{"compound": "CuBS2", "space_group": "I-42d", "system": "+1.5% biaxial strain in the (100) plane", "method": "PBEsol", "remark": "without LO-TO splitting", "ω_max(Γ) [cm-1]": 645}
{"compound": "YPtPdIn", "space_group": "F-43m", "method": "PET-OMat-S (machine-learned potential)", "min. optical phonon freq. at Γ (imag. as negative) [cm-1]": 55.37}
{"compound": "K2WO2F4", "space_group": "#12", "method": "r2SCAN+D3(BJ)", "enthalpy of formation [eV/atom]": -2.77}
{"compound": "MgPdGa", "space_group": "P-6m2", "method": "HSE06", "volume per atom [Å^3/atom]": 16.5}
{"compound": "CaAu2AgZn2", "space_group": "P-3m1", "system": "-3% biaxial strain in the (0001) plane", "method": "r2SCAN", "strain perpendicular to the (0001) plane [%]": 4.661}
{"compound": "MgBeZn2Te4", "space_group": "P3m1", "method": "SevenNet-0 (machine-learned potential)", "min. optical phonon freq. at Γ (imag. as negative) [cm-1]": 32.89}
{"compound": "Ba3MgN2O", "space_group": "#123", "method": "HLE17", "me* [m₀]": 0.34}
{"compound": "CuYS2", "space_group": "#62", "method": "HSE06", "calculated minimum direct band gap [eV]": 2.261}
{"compound": "Fe3CoMn2", "space_group": "#123", "system": "pressure: 10 GPa", "method": "PBEsol", "remark": "doubtful; without LO-TO splitting", "ω_max(Γ) [cm-1]": 295}
{"compound": "ordered Li3As0.5Sb0.5", "space_group": "#187", "method": "PBEsol", "Debye temperature derived from elastic moduli [K]": 389.8}
{"compound": "Ti2HfNi", "space_group": "#123", "method": "vdW-DF-cx", "electronic density of states near the Fermi level (within about 0.2 eV) [states/eV per atom]": 0.970, "average band velocity magnitude at EF [10⁵ m/s]": 2.681}
{"compound": "Nb3CoIr2Al6", "space_group": "#65", "method": "LDA", "remark": "doubtful: it includes the strain energy of another functional's geometry", "enthalpy of formation [eV/atom]": -0.59}
{"compound": "Ni2Si3", "space_group": "#194", "method": "PBEsol", "volume per atom [Å^3/atom]": 12.8}
{"compound": "hexagonal close-packed ruthenium", "system": "uniaxial ε_[11-20] = +3%, ε⊥ = 0", "method": "HSE06", "electronic density of states near the Fermi level (within about 0.2 eV) [states/eV per atom]": 0.648, "average band velocity magnitude at EF [10⁵ m/s]": 7.917, "strain-induced change in total energy [meV atom⁻¹]": 23.41, "tension-positive uniaxial stress [GPa]": 17.78}
{"compound": "Mg2CuGaSe4", "space_group": "#121", "method": "BEEF-vdW", "volume per atom [Å^3/atom]": 25.2}
{"compound": "Mg2YFe2", "space_group": "I4/mmm", "method": "HSE06", "net magnetization [μB/atom]": 1.04}
{"compound": "SrYAgSe3", "space_group": "Cmcm", "method": "PET-MAD-S 1.6+D3(BJ) (machine-learned potential)", "volume per atom [Å^3/atom]": 25.2}
{"compound": "Cs2AuBi", "space_group": "#63", "method": "HSE06", "volume per atom [Å^3/atom]": 45.3}
{"compound": "Ga5PAsSb3", "space_group": "R3m", "system": "+0.8% biaxial strain in the (10-10) plane", "method": "r2SCAN", "remark": "without LO-TO splitting", "ω_max(Γ) [cm-1]": 339}
{"compound": "sodium aurate", "space_group": "#63", "method": "HSE06", "calculated E_gap [eV]": 2.94}
{"compound": "ordered PbS0.4Se0.4Te0.2", "space_group": "#160", "system": "[0001] axis strained uniaxially by +2%", "method": "PBEsol", "remark": "doubtful: the gap is so narrow that the bands may be crossed or inverted", "calculated E_gap [eV]": 0.13}
{"compound": "InGaB3P5", "space_group": "Cm", "method": "r2SCAN+SOC", "remark": "doubtful: it includes the strain energy of another functional's geometry", "enthalpy of formation [eV/atom]": -0.20}
{"compound": "indium(I) chloride", "space_group": "#63", "system": "-0.75% equibiaxial strain in (001)", "method": "PBEsol", "volume per atom [Å^3/atom]": 27.4, "lab value": "unstrained InCl (P213): volume 29.56 Å³/atom (diffraction)"}
{"compound": "InAl3AsSb3", "space_group": "Cm", "method": "PBEsol", "remark": "without LO-TO splitting", "ω_max(Γ) [cm-1]": 343}